| crystal | space group | system | method | energy of formation [eV/atom] | expt. |
|---|---|---|---|---|---|
| La3Ta2N6 | I4/mmm | - | r²SCAN | -1.6 | - |
| Ge7WF32 | R3m | - | optB86b-vdW | -2.4 | - |
| Ca3SnTe4 | P4/mmm | - | r²SCAN+rVV10 | -1.5 | - |
| PrScGe | I4/mmm | - | r²SCAN | -0.8 | - |
| Ca3MoO6 | P21/c | - | r²SCAN | -2.9 | - |
| LiSc2Au3 | P4/mmm | - | r²SCAN | -0.8 | - |
| Tl3BSe3 | P21/m | no spin | r²SCAN+rVV10 | -0.4 | - |
| Mg8Hg8Zn16OS31 | Cm | - | r²SCANh | -1.0 | - |
| orthorhombic palladium disulfide | - | - | r²SCAN+rVV10 | -0.3 | formation enthalpy -81 kJ/mol, or -0.28 eV/atom (298 K, thermochemical tables) |
| Ag2ZnSiS4 | I-4 | - | HSE06+D3 | -0.6 | - |
| Pd2PtBi | Pmma | - | MS2 | -0.2 | - |
| Sr2Rh3Zn | R-3m | - | r²SCAN+rVV10 | -0.3 | - |
| Na2Sc2B2TeO10 | P21/c | - | r²SCAN | -2.6 | - |
| ordered Ga1.5Al0.5O3 | P-1 | - | r²SCAN+rVV10 | -2.4 | - |
| Cu7Ge | Fm-3m | - | LDA | 0.0 | - |
| TiRh2 | Cmmm | - | r²SCAN | -0.8 | - |